Calculated properties

- ordered Mg0.5Zn0.5P [P4/mmm]: DFT-r2SCAN E_f -0.06 eV atom⁻¹
- NbScO4 [C2]: DFT-r2SCAN magnetic moment 0.00 μ_B/atom
- CuSr2LiH6 [I4/mmm], NM calculation: r2SCAN+rVV10 average volume per atom 10.6 Å^3/atom
- FeNi2P2 [P-4m2], compare: mixture: RPBE against the same mixture RPBE energy relative to the mixture of competing phases 86 meV/atom
- Zn2Li9P2F7 [P4/nmm]: DFT-r2SCAN volumetric lattice heat capacity CV/V at 298 K from r2SCAN harmonic phonons 3.29 MJ/(m³·K)
- VW2B4 [Immm]: DFT-r2SCAN ρ 11.80 g/cm³, energy above the convex hull of competing phases 33 meV/atom, energy of cohesion 6.99 eV atom⁻¹, DOS(EF) 0.30 per eV per atom
- BiSc(BO3)2 [R-3]: DFT-HSE06 calculated minimum direct band gap 5.31 eV
- full-Heusler PbPd2Dy: PBEsol, harmonic lowest Γ-point optical phonon frequency (PBEsol, negative if imaginary) 62 cm-1, GGA-PBEsol frequency of the top Gamma-point phonon excluding the LO shift 124 cm-1, minimum phonon wavenumber over wave vectors that double the unit cell (DFT-PBEsol, negative when imaginary) 21 cm-1, PBEsol frequency of the most unstable phonon mode (negative, or 0 if no mode is unstable) 0 cm-1, upper edge of the PBEsol phonon spectrum 136 cm-1, PBEsol mean phonon frequency ⟨ω⟩ 85 cm-1
- CaAg2GeS4 [I222]: DFT-r2SCAN magnetic moment 0.00 μ_B/atom
- Hg3PoF6 [P1]: optB86b-vdW E_f -1.61 eV atom⁻¹
- double perovskite BiKCs2Cl6: r2SCAN+rVV10 min. optical phonon freq. -47 cm-1, highest vibrational frequency 288 cm-1
- AuMgGe [F-43m]: DFT-PBE average volume per atom 20.6 Å^3/atom
- Tl2HfF6 [Fm-3m]: DFT-HSE06 calculated VBM–CBM gap 6.03 eV
- TiZn2O4 [I2_12_12_1]: DFT-r2SCAN average volume per atom 10.8 Å^3/atom; vs observed: TiZn2O4 (P4322): volume 10.81 Å³/atom (diffraction)
- OsAcN2 [P4/mmm]: DFT-PBEsol ρ 12.40 g/cm³, DOS(EF) 0.30 per eV per atom
- Bi5TiCe3 [P6_3/mcm]: r2SCAN+rVV10 average volume per atom 28.6 Å^3/atom
- AgPd2Mg3H3 [Pmmm]: DFT-r2SCAN average volume per atom 12.3 Å^3/atom
- CeB2 [P6/mmm]: DFT-r2SCAN calculated VBM–CBM gap 0.00 eV
- PtRh2CaB2 [Cmmm]: DFT-r2SCAN magnetic moment 0.00 μ_B/atom
- 3R-In2ZnS4: DD-r2SCANH with spin-orbit coupling calculated VBM–CBM gap 1.35 eV; vs observed: band gap 2.86 eV (single crystal, optical absorption at room temperature)
- MoW2Rb6O12 [Fddd]: DFT-r2SCAN ε(0) 5.2
- LaRuSn [P4/nmm]: DFT-PBEsol ρ 8.15 g/cm³, DOS(EF) 1.14 per eV per atom
- CuBiO2 [P2_1/m]: PBEsol, of the electrons alone refractive index n 2.732, double refraction 0.298
- BiTl2ClF4 [P4/mmm]: r2SCAN+rVV10 average volume per atom 19.7 Å^3/atom